First-principles data

Q: What does HSE give for CuLiTe (F-43m, no. 216)?
A: The calculated E_gap is 1.98 eV.

Task: estimate the r2SCAN+U result for Rb2FeCrF6 (I4/mmm).
Answer: ΔE_f -2.83 eV per atom

Task: estimate the r2SCAN+rVV10 result for Mg4ThAs4 (P-3m1, no. 164).
Answer: magnetic moment per atom 0.00 μB per atom

Q: What does r²SCAN give for Fe3Zn2Ge (P6/mmm)?
A: The maximum atomic magnetic moment μ_max is 2.37 Bohr magnetons, the saturation magnetisation μ_0M_s is 0.82 T, the magnitude of the spin polarisation P at the Fermi energy is 31 % and the energy by which FM order is favored over the best competing order is 41.3 meV per magnetic atom.

Task: estimate the r²SCAN result for CaGeB2O6 (C2/c, no. 15).
Answer: magnetic moment per atom 0.00 μB per atom

Q: What does GGA-PBE give for PtSrSi (P2_13, no. 198)?
A: The ΔE_f is -0.99 eV per atom.

Q: What does GGA-PBE give for PtMgBa (Pnma, no. 62)?
A: The bulk modulus B is 36 GPa.

Task: estimate the r²SCAN result for Al2CaO4 (Cmcm, no. 63).
Answer: magnetic moment per atom 0.00 μB per atom

As measured, FeAgCs2Cl6 (Fm-3m) has an ordered moment of 3.5 μB (for Fe, 1.5 K, neutron powder diffraction).
Task: estimate the r²SCAN result for FeAgCs2Cl6 (Fm-3m, no. 225).
Answer: maximum atomic magnetic moment μ_max 3.95 Bohr magnetons, saturation magnetisation μ_0M_s 0.00 T and energy by which FM order is favored over the best competing order -42 meV per magnetic atom

Q: What does vdW-DF-cx give for TlBr2 (I-42m, no. 121)?
A: The ΔE_f is -0.56 eV per atom.

Task: estimate the r²SCAN result for LuMgIn (P-62m).
Answer: density 7.20 g/cm³, signed distance to the hull of all other phases (positive above) -86 meV/atom, E_coh 3.23 eV per atom and DOS at the Fermi level 0.13 per eV per atom

Task: estimate the HSE result for PdRb2I5 (Cmmm, no. 65).
Answer: calculated E_gap 0.52 eV

Q: What does r²SCAN give for BiTlF6 (Fm-3m, no. 225)?
A: The volume per atom is 26.0 Å3/atom.

Task: estimate the r²SCAN result for Mn2CuSrO6 (C2/m, no. 12).
Answer: ΔE_f -2.05 eV per atom

Task: estimate the HSE result for PbBaRa (Pnma, no. 62).
Answer: calculated E_gap 0.15 eV

Task: estimate the GGA-PBE result for CoAsO4 (P21/c) (no spin).
Answer: volume per atom 9.3 Å3/atom

Q: What does GGA-PBE give for CaAs2O6 (P-31m, no. 162)?
A: The volume per atom is 11.9 Å3/atom.

Task: estimate the evGW0 result for Li4Ca2MgSi2N6 (C2/m).
Answer: calculated E_gap 5.66 eV

Q: What does r²SCAN give for CuPd2Ni (P4/nmm, no. 129)?
A: The volume per atom is 13.2 Å3/atom.

Task: estimate the r²SCAN result for HfRb2F6 (Cmcm, no. 63).
Answer: ΔE_f -3.70 eV per atom

Q: What does r2SCAN+rVV10 give for ZnNa2Po2 (Ibam, no. 72)?
A: The volume per atom is 30.2 Å3/atom.

Task: estimate the GGA-PBE result for Cs2Te (P4_2/mnm, no. 136) (no spin).
Answer: volume per atom 74.0 Å3/atom

Task: estimate the r2SCAN+rVV10 result for Ti3N3IBr2 (Pmmn, no. 59).
Answer: magnetic moment per atom 0.00 μB per atom

Task: estimate the GGA-PBE result for BeZnO2 (Pna2_1, no. 33).
Answer: volume per atom 9.3 Å3/atom

Task: estimate the GGA-PBE result for Y3CaH4 (R-3m, no. 166).
Answer: density 3.53 g/cm³, signed distance to the hull of all other phases (positive above) 59 meV/atom, E_coh 3.42 eV per atom and DOS at the Fermi level 0.44 per eV per atom

Q: What does r2SCAN+rVV10 give for BiTlK2Cl6 (P2_1/c, no. 14)?
A: The ΔE_f is -1.68 eV per atom.

Task: estimate the GGA-PBE result for UTa4Si3 (C2/m).
Answer: density 12.83 g/cm³, signed distance to the hull of all other phases (positive above) 50 meV/atom, E_coh 7.07 eV per atom and DOS at the Fermi level 0.81 per eV per atom

Q: What does r²SCAN give for Ba3SiO5 (I4/mcm, no. 140)?
A: The bulk modulus B is 83 GPa.

Task: estimate the r2SCAN with spin-orbit coupling result for SnCaNaK (F-43m, no. 216).
Answer: r2SCAN valence-band split-off energy 0.312 eV, r2SCAN spin splitting at the valence band maximum 0.000 meV, CBM spin splitting (r2SCAN) 0.000 meV and valley splitting energy at the top of the valence band with the r2SCAN meta-GGA 0.000 meV

Q: What does HSE give for ordered Sn0.2Ge0.8Te (R3m, no. 160)?
A: The bandgap calculated with the HSE06 hybrid functional is 0.63 eV.

Task: estimate the r²SCAN result for Ir5Mn3P (P4/nmm, no. 129).
Answer: density 15.41 g/cm³, signed distance to the hull of all other phases (positive above) 38 meV/atom, E_coh 5.84 eV per atom and DOS at the Fermi level 0.51 per eV per atom

Q: What does r²SCAN give for Mn2KN2 (I4/mmm, no. 139)?
A: The density is 3.88 g/cm³, the E_coh is 3.81 eV per atom and the DOS at the Fermi level is 0.824 per eV per atom.